Calculated properties

HgGeSb2 (I-42d), B substituting for Ge, 25% B by r2SCAN → a-axis lattice constant 6.274 Å, c 12.04 Å, mean dopant–neighbour distance over the 4 closest atoms 2.329 Å, per-atom volume change ΔV/V0 -6.061 %
YPd6Ga4 (P-6m2) by r2SCAN → a-axis lattice constant 7.285 Å, c 3.877 Å
strontium hafnium iridium oxide Sr2HfIrO6 (#12) by r2SCAN → a-axis lattice constant 9.819 Å, lattice parameter b 5.661 Å, c 5.720 Å
Cu2MoBr6, sheet by PBEsol → a-axis lattice constant 6.543 Å, vertical distance between the top and bottom atoms 2.998 Å
Hg1 Mg2 S2 Se1 (#8) by r2SCAN → a-axis lattice constant 7.156 Å, lattice parameter b 4.132 Å, c 10.36 Å, density 4.371 g/cc, average nearest-neighbor distance 2.503 Å, mean separation ⟨d⟩ between mercury and its 4 closest neighbors 2.615 Å
hafnium sulfide HfS3 (#11) by r2SCAN+D3(BJ) → a-axis lattice constant 5.087 Å, lattice parameter b 3.584 Å, c 8.949 Å, density 5.636 g/cc, average nearest-neighbor distance 2.321 Å, lattice parameter β (conventional cell) 97.32 degrees [experiment: a = 5.114, b = 3.608, c = 8.974 Å (monoclinic ZrSe3-type, powder XRD, on the paper's own axes), density = 5.7 g/cm³]
kesterite-type Cu2ZnGeTe4, Ca at the Zn position (Ca_Zn), 1 in 4 by r2SCAN → a-axis lattice constant 6.069 Å, c 12.18 Å, mean dopant–neighbour distance over the 4 closest atoms 2.952 Å, per-atom volume change ΔV/V0 3.085 %
MnCo3Al2 intermetallic (#123) by PBEsol → a-axis lattice constant 2.825 Å, c 8.432 Å, density 7.051 g/cc, average nearest-neighbor distance 2.435 Å, minimum atomic pair distance r_min 2.417 Å
LaPtCu4 intermetallic (#187), Co at the Pt position (Co_Pt), 1 in 6 by r2SCAN → a-axis lattice constant 5.157 Å, c 4.162 Å, mean dopant–neighbour distance over the 6 closest atoms 2.510 Å, per-atom volume change ΔV/V0 -1.371 %
zirconium molybdenum nitride Zr3Mo3N4 (#155), Ti at the Zr position (Ti_Zr), 1 in 12 by r2SCAN → a-axis lattice constant 5.281 Å, c 15.64 Å, mean dopant–neighbour distance over the 4 closest atoms 2.187 Å, per-atom volume change ΔV/V0 -0.921 %
tungsten titanium carbide WTiC2 (#157), Ta at the Ti position (Ta_Ti) (3-fold site), 1 in 9 by r2SCAN → a-axis lattice constant 5.200 Å, c 5.779 Å, mean dopant–neighbour distance over the 3 closest atoms 2.124 Å, per-atom volume change ΔV/V0 0.211 %
francium thallium iodide Fr2Tl3I5 (#12) by HSE06 → a-axis lattice constant 18.71 Å, lattice parameter b 5.215 Å, c 13.36 Å, density 5.332 g/cc, average nearest-neighbor distance 3.573 Å, lattice parameter β (conventional cell) 126.0 degrees
Hf4RhPd intermetallic (#65) by r2SCAN → a-axis lattice constant 4.629 Å, lattice parameter b 10.60 Å, c 4.625 Å, density 13.51 g/cc, average nearest-neighbor distance 2.844 Å, minimum atomic pair distance r_min 2.841 Å
iron germanide Fe3Ge (#221), Cu at the Fe position (Cu_Fe), 1 in 24 by r2SCAN → a-axis lattice constant 3.668 Å, mean dopant–neighbour distance over the 12 closest atoms 2.596 Å, per-atom volume change ΔV/V0 0.132 %
Ag7Al3 intermetallic (#25) by r2SCAN → a-axis lattice constant 2.937 Å, lattice parameter b 4.014 Å, c 14.22 Å, density 8.277 g/cc, average nearest-neighbor distance 2.778 Å, minimum atomic pair distance r_min 2.703 Å
hafnium titanium selenide Hf3Ti2Se10 (#164), Cl at the Se position (Cl_Se) (site 3 of 5), 1 in 30 by r2SCAN+D3(BJ) → a-axis lattice constant 3.666 Å, c 30.67 Å, mean dopant–neighbour distance over the 3 closest atoms 2.667 Å, per-atom volume change ΔV/V0 -0.509 %
strontium nickel oxide SrNi4O8 (#166) by PBEsol → a-axis lattice constant 5.654 Å, c 17.56 Å
Pt7Cu intermetallic (#225), Na at the Cu position (Na_Cu), 1 in 4 by r2SCAN → a-axis lattice constant 7.823 Å, mean dopant–neighbour distance over the 12 closest atoms 2.799 Å, per-atom volume change ΔV/V0 0.685 %
inverse spinel NiCo2O4 (#74), Mn at the Co position (Mn_Co) (6-fold site), 1 in 8 by r2SCAN → a-axis lattice constant 5.685 Å, lattice parameter b 5.714 Å, c 8.316 Å, mean dopant–neighbour distance over the 6 closest atoms 1.912 Å, per-atom volume change ΔV/V0 1.608 %
two-layer pseudowollastonite (CaSiO3) (C2/c), Zr substituting for Ca (site 2 of 2), 1 in 6 by HSE06 → a-axis lattice constant 11.79 Å, lattice parameter b 6.810 Å, c 10.56 Å, mean dopant–neighbour distance over the 8 closest atoms 2.496 Å, per-atom volume change ΔV/V0 -1.032 %
CaAgBi intermetallic (#36), Mg at the Ag position (Mg_Ag), 1 in 8 by r2SCAN → a-axis lattice constant 4.887 Å, lattice parameter b 8.493 Å, c 7.753 Å, mean dopant–neighbour distance over the 7 closest atoms 3.124 Å, per-atom volume change ΔV/V0 0.746 %
D019 Ti3In, Cd at the In position (Cd_In), 1 in 6 by r2SCAN → a-axis lattice constant 5.891 Å, c 4.776 Å, mean dopant–neighbour distance over the 12 closest atoms 2.943 Å, per-atom volume change ΔV/V0 -0.174 %
cadmoselite (CdSe), W at the Cd position (W_Cd), 1 in 18 by r2SCAN → a-axis lattice constant 4.330 Å, c 7.080 Å, mean dopant–neighbour distance over the 4 closest atoms 2.463 Å, per-atom volume change ΔV/V0 -0.452 %
Cd6 S5 Se1 (#10), P at the Se position (P_Se), 1 in 4 by r2SCAN → a-axis lattice constant 6.730 Å, lattice parameter b 3.862 Å, c 9.525 Å, mean dopant–neighbour distance over the 6 closest atoms 2.699 Å, per-atom volume change ΔV/V0 -0.472 %
BaPtAl2 intermetallic (#63) by r2SCAN → a-axis lattice constant 4.281 Å, lattice parameter b 12.44 Å, c 7.351 Å
Ta3ReS6Se2 (Cm), P substituting for Se, 1 in 4 by r2SCAN+D3(BJ) → a-axis lattice constant 6.579 Å, lattice parameter b 24.71 Å, c 3.290 Å, mean dopant–neighbour distance over the 3 closest atoms 2.435 Å, per-atom volume change ΔV/V0 -1.302 %
HfZrSSe3 (Cm) by HSE06+D3 → a-axis lattice constant 14.10 Å, lattice parameter b 3.728 Å, c 6.450 Å, density 5.931 g/cc, average nearest-neighbor distance 2.599 Å, lattice parameter β (conventional cell) 117.1 degrees
barium mercury antimonide Ba2HgSb2 (#36) by HSE06 → a-axis lattice constant 4.902 Å, lattice parameter b 18.32 Å, c 8.485 Å, density 6.263 g/cc, average nearest-neighbor distance 3.149 Å, minimum atomic pair distance r_min 2.913 Å
ScAu2AgGa2 (P-3m1), Hf substituting for Sc, 1 in 6 by r2SCAN → a-axis lattice constant 4.450 Å, c 6.180 Å, mean dopant–neighbour distance over the 14 closest atoms 3.005 Å, per-atom volume change ΔV/V0 -0.079 %
LaGa2 intermetallic (#191) by r2SCAN → a-axis lattice constant 4.296 Å, c 4.489 Å, density 6.442 g/cc, average nearest-neighbor distance 2.769 Å, mean separation ⟨d⟩ between lanthanum and its 12 closest neighbors 3.345 Å [experiment: a = 4.32, c = 4.4 Å (AlB2 type)]
tin selenide SnSe, thin (110)-oriented layer, about 8 Å thick by PBEsol → a-axis lattice constant 4.202 Å, lattice parameter b 5.943 Å, average nearest-neighbor distance 2.772 Å, vertical distance between the top and bottom atoms 6.244 Å
C1 Ca1 Fe1 P1 (#129) by r2SCAN → a-axis lattice constant 3.649 Å, c 8.768 Å, density 3.951 g/cc, average nearest-neighbor distance 2.054 Å, mean nearest-neighbour distance of C 1.675 Å